| compound | space group | system | experiment | method | result |
|---|---|---|---|---|---|
| MnPdTe4 | C2/m | (100) surface | - | r2SCAN+rVV10 | workfunction 4.91 eV |
| Lu2O4 | C2/m | - | - | HSE06 | theoretical band gap Eg 5.93 eV |
| NdLuO3 | Pnma | - | - | HSE06 | V/N 14.3 Å³/atom |
| dysprosium oxysulfate | C2/c | - | - | r2SCAN+rVV10 | formation enthalpy -3.06 eV atom⁻¹ |
| Ag3In2 intermetallic | P-3m1 | (0001) surface | - | r2SCAN | workfunction 4.26 eV |
| Sr2AgZn intermetallic | Amm2 | - | - | r2SCAN | rigidity modulus 12 GPa; E 31 GPa |
| La3SbS6 | P21 | - | - | r2SCAN+rVV10 | rigidity modulus 21 GPa; E 55 GPa |
| λ-Fe2W | - | (11-20) surface | - | r2SCAN | surface energy per unit area 2.91 J m⁻² |
| cesium triiodide | Pnma | - | volume 47.45 Å³/atom (diffraction) | r2SCAN+rVV10 | V/N 46.4 Å³/atom |
| Ag2CuSbTe4 | I-42m | compare: mixture | - | PBEsol | V0 (PBEsol) 30.26 Å³/atom; E_f (PBEsol) 0.026 eV atom⁻¹ |
| VSe2I2 | C2/m | (11-1) surface | - | r2SCAN+D4 | surface energy per unit area 0.16 J m⁻² |
| Ba4TbO10B3 | Cm | - | - | r2SCAN | ε∞ 3.11; lowest zone-center optical phonon frequency 30 cm⁻¹; highest phonon frequency at Γ with the non-analytical term correction 1317 cm⁻¹ |
| theta-tantalum nitride | P-6m2 | - | - | r2SCAN | elongation of the equilibrium morphology 1.07; equilibrium morphology flatness 1; area fraction of the dominant facet family in the Wulff shape 20 %; mean specific surface energy of the Wulff polyhedron 3.285 J m⁻²; formation energy E_f of 5 nm NPs -1.065 eV atom⁻¹; Wulff shape sphericity Ψ 0.98 |
| mercury(II) tellurite | P-1 | - | HgTeO3 (phase not stated): density 7.66 g/cm³ | r2SCAN | theoretical density 7.86 g/cm³; energy above the convex hull of competing phases 12 meV atom⁻¹; energy of cohesion 3.08 eV atom⁻¹ |
| Ti7Al24Sb (titanium aluminum antimonide) | P4/mmm | - | - | r2SCAN | theoretical density 3.57 g/cm³; energy above the convex hull of competing phases 88 meV atom⁻¹; energy of cohesion 4.11 eV atom⁻¹; electronic density of states at the Fermi level N(EF) 0.26 per eV per atom |
| TlAsO3 | R-3 | - | - | HSE06 | theoretical band gap Eg 3.05 eV |
| Al6C3N2 | R-3m | (10-11) surface | - | r2SCAN | adsorption energy of intact H2 (r²SCAN) -0.08 eV |
| AlHf3N4 (aluminum hafnium nitride) | Pm-3m | - | - | r2SCAN+rVV10 | theoretical density 11.58 g/cm³; energy above the convex hull of competing phases 296 meV atom⁻¹; energy of cohesion 7.00 eV atom⁻¹; electronic density of states at the Fermi level N(EF) 0.27 per eV per atom |
| WOs3 intermetallic | P6_3/mmc | - | - | r2SCAN | B0 399 GPa |
| Lu2Te4O11 | C2/c | - | - | HSE06 | theoretical band gap Eg 4.71 eV |
| TiV5C4 (titanium vanadium carbide) | C2/m | - | - | r2SCAN | V/N 10.5 Å³/atom |
| CuSr2O2Br | R-3m | - | - | r2SCAN+rVV10 | B0 56 GPa |
| SrIF | P4/nmm | (001) surface | - | r2SCAN+rVV10 | surface energy per unit area 0.13 J m⁻² |
| alpha-quartz germanium dioxide | - | - | GeO2 (P42/mnm): electronic permittivity 4.4 (along c) | r2SCAN | electronic contribution to the dielectric constant from r2SCAN 2.95 |